{"formula": "rock-salt SrSe", "sg": "Fm-3m", "case": "-0.75% uniaxial strain along [001]", "xc": "PBEsol", "Poisson's ratio (Hill)": 0.238, "isotropic aggregate VP [km s⁻¹]": 4.289, "transverse sound velocity vt of the polycrystalline aggregate [km s⁻¹]": 2.514, "θD from the mean sound velocity [K]": 268.4}
{"formula": "hexagonal SZn", "case": "(11-20) in-plane biaxial strain of -2%", "xc": "PBEsol", "Poisson's ratio (Hill)": 0.331, "isotropic aggregate VP [km s⁻¹]": 5.513, "transverse sound velocity vt of the polycrystalline aggregate [km s⁻¹]": 2.771, "θD from the mean sound velocity [K]": 348.1, "experimental value": "unstrained SZn (F-43m): transverse speed of sound = 2.776 km/s (295 K, Voigt-Reuss-Hill average of measured elastic constants); unstrained SZn (P63mc): Poisson's ratio = 0.31 (single crystal); unstrained SZn (phase not stated): Debye temperature = 339 K; unstrained SZn (β, F-43m): longitudinal speed of sound = 5.51 km/s"}
{"formula": "half-Heusler LuNiSb", "sg": "F-43m", "xc": "PBEsol", "Poisson's ratio (Hill)": 0.241, "isotropic aggregate VP [km s⁻¹]": 4.445, "transverse sound velocity vt of the polycrystalline aggregate [km s⁻¹]": 2.597, "θD from the mean sound velocity [K]": 317.4, "experimental value": "longitudinal speed of sound = 4.5 km/s (polycrystal, 295 K, ultrasonic pulse measurement), transverse speed of sound = 2.585 km/s (polycrystal, 295 K, ultrasonic pulse measurement)"}
{"formula": "BeTe", "sg": "F-43m", "xc": "PET-OMAD-S (machine-learned potential)", "Poisson's ratio (Hill)": 0.230, "isotropic aggregate VP [km s⁻¹]": 4.630, "transverse sound velocity vt of the polycrystalline aggregate [km s⁻¹]": 2.743, "θD from the mean sound velocity [K]": 322.1}
{"formula": "B32 GaLi", "xc": "PBEsol", "Poisson's ratio (Hill)": 0.228, "isotropic aggregate VP [km s⁻¹]": 4.545, "transverse sound velocity vt of the polycrystalline aggregate [km s⁻¹]": 2.696, "θD from the mean sound velocity [K]": 364.0}
{"formula": "A15 SbTi₃", "xc": "PBEsol", "Poisson's ratio (Hill)": 0.398, "isotropic aggregate VP [km s⁻¹]": 5.103, "transverse sound velocity vt of the polycrystalline aggregate [km s⁻¹]": 2.099, "θD from the mean sound velocity [K]": 274.5, "experimental value": "Debye temperature = 251 K (polycrystal, calorimetric, T³ term of the low-temperature heat capacity)"}
{"formula": "TeZn", "case": "P = 1 GPa", "xc": "PBEsol", "Poisson's ratio (Hill)": 0.312, "isotropic aggregate VP [km s⁻¹]": 3.901, "transverse sound velocity vt of the polycrystalline aggregate [km s⁻¹]": 2.037, "θD from the mean sound velocity [K]": 225.1, "experimental value": "TeZn (F-43m) at ambient pressure: Poisson's ratio = 0.3 (isotropic average of measured elastic constants), longitudinal speed of sound = 3.8 km/s (298 K); TeZn (cubic, F-43m) at ambient pressure: Debye temperature = 225 K (single crystal)"}
{"formula": "rock-salt RbI", "sg": "Fm-3m", "xc": "LDA", "Poisson's ratio (Hill)": 0.314, "isotropic aggregate VP [km s⁻¹]": 2.427, "transverse sound velocity vt of the polycrystalline aggregate [km s⁻¹]": 1.264, "θD from the mean sound velocity [K]": 118.6, "experimental value": "Poisson's ratio = 0.31 (polycrystal, 298 K), longitudinal speed of sound = 2.245 km/s (298 K), transverse speed of sound = 1.198 km/s (298 K), Debye temperature = 100.8 K (rock salt, from elastic constants)"}
{"formula": "CuIrW₂", "sg": "Pmm2", "xc": "PBEsol", "Poisson's ratio (Hill)": 0.327, "isotropic aggregate VP [km s⁻¹]": 5.071, "transverse sound velocity vt of the polycrystalline aggregate [km s⁻¹]": 2.574, "θD from the mean sound velocity [K]": 354.8}
{"formula": "Cl₆Cs₂NaY", "sg": "Fm-3m", "xc": "PBEsol", "Poisson's ratio (Hill)": 0.268, "isotropic aggregate VP [km s⁻¹]": 3.335, "transverse sound velocity vt of the polycrystalline aggregate [km s⁻¹]": 1.876, "θD from the mean sound velocity [K]": 199.5}
{"formula": "antifluorite GeMg₂", "sg": "Fm-3m", "xc": "PBEsol", "Poisson's ratio (Hill)": 0.179, "isotropic aggregate VP [km s⁻¹]": 5.969, "transverse sound velocity vt of the polycrystalline aggregate [km s⁻¹]": 3.734, "θD from the mean sound velocity [K]": 440.8, "experimental value": "Debye temperature = 488 K (calorimetric, specific heat)"}
{"formula": "cubic CdS", "sg": "F-43m", "xc": "LDA", "Poisson's ratio (Hill)": 0.377, "isotropic aggregate VP [km s⁻¹]": 4.311, "transverse sound velocity vt of the polycrystalline aggregate [km s⁻¹]": 1.918, "θD from the mean sound velocity [K]": 223.2, "experimental value": "CdS (P63mc): Poisson's ratio = 0.38, longitudinal speed of sound = 4.5 km/s (300 K), transverse speed of sound = 1.8 km/s (300 K), Debye temperature = 219 K"}
{"formula": "rock-salt CsF", "sg": "Fm-3m", "xc": "PBEsol", "Poisson's ratio (Hill)": 0.315, "isotropic aggregate VP [km s⁻¹]": 2.917, "transverse sound velocity vt of the polycrystalline aggregate [km s⁻¹]": 1.516, "θD from the mean sound velocity [K]": 169.5, "experimental value": "Poisson's ratio = 0.318 (Voigt-Reuss-Hill average of Haussühl's measured elastic constants), Debye temperature = 245 K"}
{"formula": "rock-salt BiY", "xc": "PBEsol", "Poisson's ratio (Hill)": 0.259, "isotropic aggregate VP [km s⁻¹]": 3.586, "transverse sound velocity vt of the polycrystalline aggregate [km s⁻¹]": 2.044, "θD from the mean sound velocity [K]": 216.9}
{"formula": "Au₂S", "sg": "Pn-3m", "xc": "PBEsol", "Poisson's ratio (Hill)": 0.480, "isotropic aggregate VP [km s⁻¹]": 2.958, "transverse sound velocity vt of the polycrystalline aggregate [km s⁻¹]": 0.574, "θD from the mean sound velocity [K]": 67.74}
{"formula": "YGaN2", "sg": "P-4m2", "case": "+0.75% biaxial strain in the (110) plane", "xc": "PBEsol", "Poisson's ratio (Hill)": 0.388, "isotropic aggregate VP [km s⁻¹]": 5.789, "transverse sound velocity vt of the polycrystalline aggregate [km s⁻¹]": 2.474, "θD from the mean sound velocity [K]": 341.3}